Simulation summary

HfTiCu [P4/mmm, tetragonal] was studied in r²SCAN+rVV10 (remark: doubtful: the average over energy may be far from the value at the Fermi level itself, and can even change the other way), where its D(E) averaged from about 0.2 eV below to about 0.2 eV above EF equals 0.498 states/eV per atom. GaP [P42/mnm, tetragonal] was studied in LDA, where its average volume per atom equals 21.2 Å³ per atom. When GaP (F-43m) is measured, the volume is 20.24 Å³/atom (diffraction). Within PBEsol, Pt5Ge [P-1, triclinic] is found to have a D(E) averaged from about 0.4 eV below to about 0.4 eV above EF of 0.848 states/eV per atom. BaAu2BP [I4mm, tetragonal] was studied in r²SCAN, where its ρ0λ along c equals 147.4 10⁻¹⁶ Ω m². Within PBEsol, Ba2SrCaS4 [Cmmm] is found to have a static dielectric constant of 18.8. Within vdW-DF3-opt1, TiV3 [P4/mmm, tetragonal] (remark: without LO-TO splitting) is found to have a highest Γ-point phonon frequency of 260 cm⁻¹. Within HSE06+D3, AuC2N3 [Cmcm, orthorhombic] is found to have a calculated smallest direct gap of 3.817 eV. Ba2AlNbO6 [Fm-3m, cubic] was studied in PBEsol (remark: without LO-TO splitting), where its highest Γ-point phonon frequency equals 760 cm⁻¹. Cs2Cd2F4BrCl [I4mm, tetragonal] was studied in r²SCAN+D4, where its electron effective mass equals 0.45 m_0. Within r²SCAN, Mg2CdZn3O6 [P3m1, trigonal] (-0.8% equibiaxial strain in (10-10)) is found to have a lowest optical phonon frequency at Γ (imaginary shown as negative) of 65.79 cm⁻¹, a mean electronic dielectric constant ε∞ of 4.237 and an orientationally averaged refractive index in the long-wavelength limit of 2.058. Within MACE-MPA-0 (machine-learned potential), AgTlTe [P4/nmm, tetragonal] is found to have an average volume per atom of 30.1 Å³ per atom. In the lab, AgTlTe (Pnma) shows a volume of 27.44 Å³/atom (diffraction). Within PET-OMAD-S (machine-learned potential), wurtzite AlSb [P63mc, hexagonal] (-0.75% equibiaxial strain in (0001)) is found to have an average volume per atom of 28.8 Å³ per atom. When unstrained AlSb (F-43m) is measured, the volume is 28.86 Å³/atom (diffraction). Within LDA, Co2SbAsS2 [P21, monoclinic] (+1% axial strain in the [001] direction) is found to have an average volume per atom of 14.8 Å³ per atom. Within AM05, Bi2In2S5O [P1, triclinic] is found to have a calculated electronic band gap of 1.19 eV. Within r²SCAN+D3(BJ), V2Ti2CN [Pm, monoclinic] is found to have a D(E) averaged from about 0.2 eV below to about 0.2 eV above EF of 0.519 states/eV per atom. Within r²SCAN, B5NAs4 [Imm2, orthorhombic] is found to have an electron effective mass of 0.35 m_0. CaSc2SnO6 [R3, rhombohedral] was studied in SevenNet-0 (machine-learned potential), where its lowest optical phonon frequency at Γ (imaginary shown as negative) equals 158.8 cm⁻¹. RbNaS [P4/nmm, tetragonal] was studied in r²SCAN+D3(BJ)-ATM, where its mean electronic dielectric constant ε∞ equals 3.312, its orientationally averaged refractive index in the long-wavelength limit equals 1.820 and its refractive index difference ne − no equals 0.008. Within PBEsol, Cs3Rb2CuSb2 [R-3m] (+1.5% shear strain between [0001] and [11-20]) is found to have a lowest optical phonon frequency at Γ (imaginary shown as negative) of 32.32 cm⁻¹, a mean electronic dielectric constant ε∞ of 7.227 and an orientationally averaged refractive index in the long-wavelength limit of 2.688. Within vdW-DF-cx, LuYTa2O8 [P2] is found to have an electron effective mass of 1.81 m_0. Within PET-OMAD-S (machine-learned potential), BaAu2Sn2 [I4/mmm, tetragonal] is found to have an elastic stiffness constant C44 of 27.59 GPa, a Poisson's ratio (Voigt–Reuss–Hill average) of 0.330, a speed of sound (longitudinal, polycrystalline) of 3.096 km s⁻¹, a transverse elastic wave velocity in the polycrystal of 1.559 km s⁻¹ and a Debye temperature from elastic constants of 176.4 K. Within HSE06, TiVAl2 [P4/mmm, tetragonal] is found to have a heat of formation of -0.38 eV per atom. FeB2O4 [C2/c] was studied in SCAN (remark: not the ground state), where its net spin moment equals 0.57 μB/atom. Within rMS-RPBEl, MnNi [P4/mmm, tetragonal] (at the lattice parameters of MnCu) is found to have a net spin moment of 0.00 μB/atom.